| crystal | symmetry | case | functional | remark | result | observed |
|---|---|---|---|---|---|---|
| TiZrPb<sub>2</sub>O<sub>6</sub> | No. 99 | N-on-O substitution (next to 1 Zr), 1 in 24 | WC | doubtful: it includes the strain energy of another functional's geometry | substitution energy E<sub>sub</sub> 4.87 eV | - |
| MgZnF4 | P-421m | - | PBE | - | isotropic shear modulus μ (Hill approximation) 41.13 GPa; polycrystalline Young's modulus (Hill) 108.0 GPa; elastic constant C<sub>11</sub> 121.0 GPa; elastic constant C<sub>12</sub> 82.18 GPa; elastic constant C<sub>13</sub> 72.15 GPa | - |
| RuHfPb<sub>2</sub>O<sub>6</sub> | No. 123 | - | PBE | - | volume per atom 13.5 Å³/atom | - |
| SnSiGe<sub>2</sub>O<sub>8</sub> | No. 2 | - | rigid-ion Morse (force field) | - | isotropic shear modulus μ (Hill approximation) 143.9 GPa; polycrystalline Young's modulus (Hill) 366.5 GPa; maximum phonon frequency at Γ (simulation cell) 957.1 cm-1; energy of mixing ΔE<sub>mix</sub> (reference states: SnGe<sub>3</sub>O<sub>8</sub> and SnSi<sub>3</sub>O<sub>8</sub>, both in space group C2/m) 6.164 meV atom⁻¹; Voigt-Reuss-Hill Poisson ratio ν<sub>VRH</sub> 0.274; speed of sound (longitudinal, polycrystalline) 8.791 km/s | - |
| CoMnF<sub>4</sub> | - | (100) surface slab, about 10 Å thick ({110} on the underlying tetragonal axes) | PBE+U | not the ground state | net spin moment 1.33 μB/atom | - |
| GaAlAsSb | No. 6 | neutral Al monovacancy (next to 3 As and 1 Sb), 32-atom cell, from the pure elements | MACE-MPA-0 (machine-learned potential) | - | defect formation energy 1.96 eV | - |
| beta-Ga2O3 | C2/m | (100) surface, 18.2 Å film | revPBE+D3(BJ) | - | EA 4.95 eV | electron affinity = 4 eV (single crystal, (100) face, photoemission spectroscopy) |
| Zn<sub>3</sub>O<sub>2</sub>S | No. 44 | - | PBE | - | volume per atom 14.6 Å³/atom | - |
| Ga<sub>2</sub>InPSb<sub>2</sub> | No. 156 | - | PBE | - | volume per atom 28.9 Å³/atom | - |
| wurtzite AlP | - | (11-20) surface, 11.7 Å film | rSCAN | - | valence band maximum below the vacuum level 6.10 eV | - |
| PdSn | Pnma | (010) surface, 6.0 Å film | PBE | - | average DOS within approximately ±0.2 eV of the Fermi level 0.540 states/eV per atom | - |
| AlIn<sub>4</sub>P<sub>3</sub>As<sub>2</sub> | No. 8 | neutral In-on-As antisite defect (site 2 of 2), 30-atom cell, from the pure elements | PET-OMat-S (machine-learned potential) | - | defect formation energy 2.01 eV | - |